First-principles data

crystal & space group & system & experimental value & functional & remark & result \\
\hline
trigonal Bi$_{4}$Sb$_{2}$Se$_{3}$Te$_{6}$ & P3m1, No. 156 & neutral Se antisite on the Te site (site 3 of 6), pure-element reservoirs, 60-atom supercell & - & SevenNet-0+D3(BJ) (machine-learned potential) & - & E$_{form}$ -0.2 eV \\
Ba3NiO4 & R-3c & C substituting for Ni, 1 in 4 & - & DFT (r2SCAN) & - & unit cell dimension a 7.795 Å; c-axis lattice parameter 16.68 Å; doped-site bond distance d$_{avg}$, averaged over the 3 nearest neighbours 1.294 Å; atomic volume change ΔΩ/Ω$_{0}$ -0.783 % \\
tetragonal Hf$_{3}$Mn$_{2}$Pd & P4/mmm, No. 123 & - & - & DFT (PBEsol) & - & C33 288.5 GPa; C44 46.81 GPa; Poisson's ratio (Voigt–Reuss–Hill average) 0.333; aggregate compressional wave velocity V$_{P}$ 4.496 km/s; v$_{t}$ (polycrystal) 2.250 km/s; θ$_{D}$^el 298.5 K \\
GaSF & - & Cd on the Ga site in a sheet, 1 in every 12 substituted & - & DFT (PBEsol) & doubtful: the moment doesn't fit the electron count, so bands are partly filled on this k-mesh & total spin magnetic moment of the cell 0.500 μ_B; largest on-site spin moment 0.090 μ_B \\
CsTiO6I & P312 & neutral O interstitial, 27-atom cell, from the pure elements & - & hybrid DFT (HSE06) & doubtful: it includes the strain energy of another functional's geometry & E$_{form}$ 1.2 eV \\
full-Heusler TiMn$_{2}$Al & - & neutral Ti antisite on the Al site, pure-element reservoirs, 32-atom supercell & - & PET-OMat-S (machine-learned potential) & - & E$_{form}$ 0.3 eV \\
chalcostibite CuSbS$_{2}$ & Pnma, No. 62 & As on the Cu site, 1 in every 8 substituted & CuSbS2 (Pnma): optical gap 1.5 eV (surface oxidised to antimony oxide, optical measurements) & revM11 & doubtful & computed maximum gap around the Fermi energy 4.004 eV; computed energy gap between occupied and unoccupied states 4.004 eV \\
R-Nb$_{2}$O$_{5}$(010) surface & - & thickness t = 7.6 Å & Nb2O5 (phase not stated): electron affinity 4.33 eV & HSE03 & - & conduction band minimum below the vacuum level 3.6 eV \\
Ca3Al3Si2NbO14 & P321 & Pb substituting for Al, 1 in 6 & - & r2SCAN+rVV10 & - & total spin magnetic moment of the cell 1 μ_B; largest on-site spin moment 0.181 μ_B \\
orthorhombic Fe$_{4}$CoNi$_{3}$Pt$_{4}$ & Imm2, No. 44 & - & - & DFT (PBEsol) & - & D(E) averaged from about 0.4 eV below to about 0.4 eV above E$_{F}$ 0.776 states/eV per atom; spin polarization around the Fermi energy -55.19 %; largest on-site spin moment 2.927 μ_B; mixing energy relative to FeCoPt and FeNiPt in the P63/mmc structure -1.971 meV/atom \\
trigonal Cr$_{2}$TiW$_{2}$N$_{5}$ & P3m1, No. 156 & - & - & hybrid DFT (HSE06) & - & D(E) averaged from about 0.4 eV below to about 0.4 eV above E$_{F}$ 0.499 states/eV per atom \\
orthorhombic LaYO$_{3}$(001) surface & - & thickness t = 8.8 Å & - & HISS & - & computed electronic band gap 5.1 eV \\
tetragonal ZrNbGa & I4/mmm, No. 139 & - & - & SevenNet-0 (machine-learned potential) & - & bulk modulus B$_{0}$ 109 GPa \\
trigonal CaCu$_{6}$Sb$_{4}$ & P3, No. 143 & neutral Ca antisite on the Sb site (9-fold site), supercell of 33 atoms & - & DFT (PBEsol) & - & D(E) averaged from about 0.4 eV below to about 0.4 eV above E$_{F}$ 0.369 states/eV per atom \\
Co3PdNi & Cmcm & (001) surface, 4.0 Å film & - & DFT (PBEsol) & - & D(E) averaged from about 0.2 eV below to about 0.2 eV above E$_{F}$ 0.959 states/eV per atom; spin polarization around the Fermi energy -65.74 %; largest on-site spin moment 1.913 μ_B \\
monoclinic Pd$_{7}$In$_{3}$ & C2/m, No. 12 & - & - & DFT (PBEsol) & - & volume 16 Å³/atom \\
BaGa3Al & I4mm & (100) surface, 13.6 Å film & - & hybrid DFT (HSE06) & doubtful & D(E) averaged from about 0.2 eV below to about 0.2 eV above E$_{F}$ 0.374 states/eV per atom \\
rhombohedral SrPdBi$_{2}$O$_{6}$ & R3, No. 146 & Ag on the Pd site, 1 in every 4 substituted & - & DFT (PBEsol) & - & substitution energy E$_{sub}$ 1.2 eV \\
tetragonal Ti$_{2}$TaMn & P4/mmm, No. 123 & - & - & MACE-MPA-0 (machine-learned potential) & - & heat of formation -0.1 eV atom⁻¹ \\
Sc$_{3}$Ta$_{2}$NbC$_{6}$ & - & (010)-oriented slab, thickness ≈ 14 Å, indexed as {11-20} in the underlying hexagonal cell, Hf substituted for the outermost Sc & - & DFT (PBEsol) & - & ⟨d$_{NN}$⟩ 2.175 Å; z$_{max}$ − z$_{min}$ of the atomic positions 12.70 Å; substituent–host nearest-neighbor distance in the film 2.173 Å \\
trigonal Ca$_{3}$Cu$_{2}$Zn$_{2}$P$_{4}$ & P-3m1, No. 164 & Ge on the P site (3-fold site), 1 in every 12 substituted & - & DFT (r2SCAN) & - & unit cell dimension a 4.016 Å; c-axis lattice parameter 14.83 Å; doped-site bond distance d$_{avg}$, averaged over the 3 nearest neighbours 2.380 Å; atomic volume change ΔΩ/Ω$_{0}$ 1.150 % \\
Ta$_{3}$TiC$_{4}$ & - & (11-20)-oriented slab, ~8 Å slab cut parallel to {110} of the cubic parent structure, with V occupying the outermost Ta sites & - & DFT (PBEsol) & - & D(E) averaged from about 0.2 eV below to about 0.2 eV above E$_{F}$ 0.421 states/eV per atom \\
triclinic Sc$_{2}$GeTe$_{4}$(001) surface & P-1, No. 2 & thickness t = 6.4 Å & - & DFT (r2SCAN) & - & ⟨d$_{NN}$⟩ 2.793 Å; vertical distance between the film's topmost and bottommost nuclei 4.502 Å; shortest nearest-neighbor distance 2.724 Å \\
rhombohedral Sr$_{3}$InRhO$_{6}$ & R-3c, No. 167 & Ru on the Rh site, 1 in every 4 substituted & - & DFT (PBEsol) & - & substitution energy E$_{sub}$ 0.5 eV \\
MnTe2 & P-3m1 & sheet, 2 layers & - & r2SCAN+rVV10 & - & D(E) averaged from about 0.2 eV below to about 0.2 eV above E$_{F}$ 0.412 states/eV per atom; spin polarization around the Fermi energy 71.30 %; largest on-site spin moment 3.696 μ_B; orbital moment m$_{orb}$ of the most strongly magnetic element 0.061 μ_B \\
hexagonal PuCl$_{3}$ & P6$_{3}$/m, No. 176 & - & volume 24.99 Å³/atom (diffraction) & DFT (PBEsol) & - & volume 24 Å³/atom \\
tetragonal VMoO$_{5}$ & P4/n, No. 85 & - & ordered moment 0.41 μB (for V, 2 K, neutron powder diffraction) & DFT (LDA) & - & D(E) averaged from about 0.4 eV below to about 0.4 eV above E$_{F}$ 0.316 states/eV per atom; largest on-site spin moment 0.001 μ_B \\
triclinic LuWO$_{4}$Cl & P-1, No. 2 & I on the Cl site, 1 in every 4 substituted & - & TM & doubtful: it includes the strain energy of another functional's geometry & substitution energy E$_{sub}$ 1.1 eV \\
ScGeSbSe4 & R3m & neutral Se vacancy (next to 3 Sc), 28-atom cell, from the pure elements & - & DFT (LDA) & doubtful: it includes the strain energy of another functional's geometry & E$_{form}$ 3.9 eV \\
monoclinic ScGaAl$_{6}$N$_{8}$ & Pm, No. 6 & neutral Al vacancy defect (site 5 of 6), pure-element reservoirs, 32-atom supercell & - & DFT (PBEsol) & - & E$_{form}$ 9.4 eV \\
orthorhombic Mg$_{3}$MoN$_{3}$ & Cmcm, No. 63 & Ge on the N site (site 2 of 2), 1 in every 12 substituted & - & hybrid DFT (HSE06) & - & computed energy gap between occupied and unoccupied states 0.000 eV \\
Sc2S3 & Fddd & Pd substituting for Sc (site 1 of 2), 1 in 16 & - & r2SCAN+rVV10 & - & total spin magnetic moment of the cell 1 μ_B; largest on-site spin moment 0.433 μ_B \\